Calculated properties

According to DFT-PBEsol, MgFe2O3 (C2/m) (at 1.5 GPa) (remark: not the ground state) has a volume per atom of 9.3 A^3/atom.
At the PET-MAD-S 1.6 (machine-learned potential) level, PbSnSi2CGe3 (Cm, no. 8) shows a volume per atom of 22.0 A^3/atom.
According to PET-OMAD-S (machine-learned potential), Ag3W (Pmmm, no. 47) has a heat of formation of 0.53 eV per atom.
At the MACE-MPA-0 (machine-learned potential) level, Mn4Fe (I4/m) (at 6 GPa) shows a volume per atom of 10.6 A^3/atom.
At the DFT-HSE06 level, SrCaAu2P2 (P-3m1) shows a calculated Eg of 0.00 eV.
In experiments on SnS2 (P-3m1), the thermal conductivity is 3.45 W/(m K) (nanostructure, 16 nm, in the basal plane, 295 K, microfabricated thermoelectric measurement platform). At the PET-MAD-S 1.6+D3(BJ) (machine-learned potential) level, 4H-tin disulfide (P63mc, no. 186) (+2% isotropic strain within the (0001) plane) shows a mean phonon thermal conductivity κph at a temperature of 300 K of 7.687 W/(m·K), a lattice contribution to the thermal conductivity normal to the c axis at 300 K of 10.67 W/(m·K), a c-axis lattice thermal conductivity at 300 K of 1.717 W/(m·K) and a directionally averaged lattice thermal conductivity at 300 K without isotope scattering of 7.823 W/(m·K).
At the DFT-r2SCAN level, Nb4C3N (Fmm2, no. 42) shows an electronic DOS in a window of about ±0.4 eV centered on the Fermi energy of 0.632 states/eV per atom, a maximum zone-centre phonon frequency ω_max of the modelled cell of 588.3 cm-1 and an excess enthalpy over a mechanical mixture of P-6m2 NbN and P-6m2 NbC of -15.96 meV atom⁻¹.
At the DFT (LDA) level, Nb2Si3C5 (P3m1, no. 156) shows an electronic DOS in a window of about ±0.2 eV centered on the Fermi energy of 0.391 states/eV per atom.
According to DFT-r2SCAN, ordered YTe0.5Se0.5 (R3m, no. 160) (uniaxial strain ∥ [11-20]: -0.75%) has an electronic DOS in a window of about ±0.2 eV centered on the Fermi energy of 0.182 states/eV per atom, a strain energy of 0.420 meV atom⁻¹ and a uniaxial stress σ (positive in tension) of -0.670 GPa.
When unstrained KNbO3 (Amm2) is measured, the static permittivity is 700 (293 K, approximate value). At the DFT-r2SCAN level, rhombohedral potassium niobate (R3m, no. 160) ([11-20]–[1-100] shear strain: +3%) (remark: doubtful: two programs disagree under PBEsol) shows a static dielectric constant κ of 38.2.
At the GAM level, Cu2MgSe2 (P-3m1, no. 164) shows an electron band mass of 0.07 m_0.
At the DFT-PBEsol level, Mn5Mo (C2/m, no. 12) shows an electronic DOS in a window of about ±0.2 eV centered on the Fermi energy of 1.399 states/eV per atom, a spin polarisation near the Fermi level of 37.24 %, a Voigt–Reuss–Hill shear modulus of 86.33 GPa, a Young's modulus E in the Hill approximation of 232.9 GPa, a largest atomic spin magnetic moment of 1.592 Bohr magnetons and a ν_VRH of 0.349.
At the PBEsol+DMFT level, Co3Ti (R-3m, no. 166) shows a largest long-lived d-shell local moment in the paramagnetic state of 0.375 Bohr magnetons, a maximum instantaneous local moment of a d shell of 1.617 Bohr magnetons and a quasiparticle mass renormalization of 1.695.
At the DFT-HSE06 level, Li4Cs4PoTe3 (I4mm, no. 107) shows a calculated Eg of 2.83 eV.
According to DFT-PBEsol, CuRhIrSi (F-43m, no. 216) has a volume per atom of 12.5 A^3/atom.
At the DFT-HSE06 level, ordered ZnGa0.5Al0.5 (C2/m, no. 12) (under an applied pressure of 12 GPa) shows a softest optical mode frequency at q = 0 (negative if unstable) of 93.65 cm-1.